tetragonal NiTiWO6 in P42nm, no. 102, element: O by r²SCAN+U → energy of a vacancy of O in a face 0.73 eV
tetragonal Pd5InSe2 in I4/mmm, no. 139 by rev-vdW-DF2 → barrier to sliding 8.03 meV/Å², barrier to sliding, at the harder gap if there are two 8.03 meV/Å²
HgAs2O6 in P-31m by HSE06 → calculated least direct gap 3.52 eV
Ir4Si5 in P21/m, (100) surface by r²SCAN+rVV10 → surface energy 2.4 J/m2
Cd2SnSiAs4 in I-4 by HSEsol → calculated least direct gap 0.92 eV, calculated band gap with spin-orbit coupling 0.84 eV, density 5.50 g/cm³, energy above competing phases 3 meV/atom
Mg2CdTe3 in Cc by QSGW → calculated band gap 3.7 eV
Zr3GeO8 in I-42m by r²SCAN+rVV10 → volume 11 Å³/atom; vs observed: volume 10.91 Å³/atom (diffraction)
monoclinic RhSi31B16P16 in C2, no. 5 by r2SCAN (remark: the magnetic order is undecided) → net magnetic moment 0.0 μB/atom
tetragonal Mg15CrS16 in I4/mmm, no. 139, (001) surface by r2SCAN → surface energy 0.5 J/m2
cubic Sc3ZrO6 in Ia-3, no. 206 by r²SCAN+rVV10 → density 4.39 g/cm³, energy above competing phases 72 meV/atom, cohesive energy 7.30 eV/atom
monoclinic Zn2As2O7 in C2/m, no. 12 by r²SCAN+rVV10 → density 5.04 g/cm³, energy above competing phases 16 meV/atom, cohesive energy 4.19 eV/atom
ThCr2Si2-type ScCo2Si2, (103) surface, slab: large by RPBE → adsorption energy of Cl by RPBE -1.43 eV, adsorption energy of OH by RPBE -1.18 eV, adsorption energy of Cl less that of OH by RPBE -0.251 eV
TaCuGe2 in P4/nmm by r2SCAN → net magnetic moment 0.0 μB/atom
LaIn2 in Imma, (001) surface by r2SCAN → surface energy 0.8 J/m2
tetragonal Y2Cd in I4/mmm, no. 139 by r2SCAN → largest atomic moment 0.31 μB, magnetisation 0.00 T, size of the spin polarisation at Fermi level 0.00 %, lead of parallel spins over the best other order -10 meV per magnetic atom
cubic Ti7TaC8 in Fm-3m, no. 225, dilute As impurity by r2SCAN → heat of solution of As on C's site 1.28 eV, heat of solution of As on C's site at saturation 2.44 eV, change of volume by one atom of As on C's site 12.5 Å³